First-principles data

Crystal & Symmetry & System & measured & Method & Volume [Å³/atom] \\
\hline
Bi$_{2}$Se & P$\bar{3}$m1, No. 164 & - & - & r2SCAN+rVV10 & 31.0 \\
tetragonal strontium molybdate & - & - & volume 14.64 Å³/atom (298 K, diffraction) & r2SCAN+U & 14.6 \\
BeIn$_{2}$Se$_{4}$ & I$\bar{4}$, No. 82 & - & - & r2SCAN+rVV10 & 25.1 \\
Lu4AsS3 & I4/mmm & - & - & r2SCAN+rVV10 & 20.0 \\
Li$_{2}$SrI$_{4}$ & Cmmm, No. 65 & - & - & r2SCAN+rVV10 & 34.4 \\
Mg$_{16}$Sn$_{8}$Ge$_{8}$BiP$_{31}$ & P1, No. 1 & - & - & r2SCANh & 23.7 \\
AgMg2InTe4 & I-42m & - & - & r2SCAN & 33.9 \\
MnFeCo$_{2}$ & Fm$\bar{3}$m, No. 225 & - & - & r2SCAN & 11.5 \\
Mn$_{2}$CuAl$_{3}$ & Cmmm, No. 65 & - & - & r2SCAN & 13.5 \\
NaCuO & I4/mmm, No. 139 & - & volume 15.27 Å³/atom (diffraction) & r2SCAN & 14.8 \\
BiSc$_{2}$O$_{2}$ & I4/mmm, No. 139 & - & - & r2SCAN+rVV10 & 16.9 \\
La$_{2}$Zr$_{2}$O$_{7}$ (lanthanum zirconate) & Fd$\bar{3}$m, No. 227 & - & volume 14.26 Å³/atom (diffraction) & r2SCAN+rVV10 & 14.2 \\
Sr$_{3}$TiO$_{5}$ & I4/mcm, No. 140 & - & - & r2SCAN+rVV10 & 14.9 \\
SrPd4Te2 & P42/mnm & - & - & r2SCAN & 20.5 \\
β-zirconium nitride chloride & - & - & volume 17.29 Å³/atom (diffraction) & r2SCAN+rVV10 & 17.3 \\
MnCoGa & P$\bar{3}$m1, No. 164 & - & - & r2SCAN & 12.7 \\
SrCeO3 & Pnma & no spin & - & r2SCAN & 15.9 \\
CsMgBr3 & P6_3/mmc & - & - & r2SCAN+rVV10 & 31.8 \\
monoclinic zinc diarsenide & - & - & volume 23.29 Å³/atom (diffraction) & r2SCAN & 23.3 \\
Cr$_{4}$SiS$_{8}$ & F$\bar{4}$3m, No. 216 & - & - & r2SCAN & 18.4 \\
YInTe$_{2}$ & R$\bar{3}$m, No. 166 & - & - & r2SCANh & 34.2 \\
Mg$_{8}$Be(AsO$_{3}$)(As$_{2}$O$_{7}$)$_{3}$(AsO$_{4}$)·8H$_{2}$O & P1, No. 1 & ISPIN = 1 & - & r2SCAN & 10.1 \\
CeAg3Te3 & R-3 & - & - & r2SCAN+rVV10 & 28.2 \\
La$_{8}$V$_{7}$TcO$_{32}$ & P1, No. 1 & - & - & HSE06 & 14.0 \\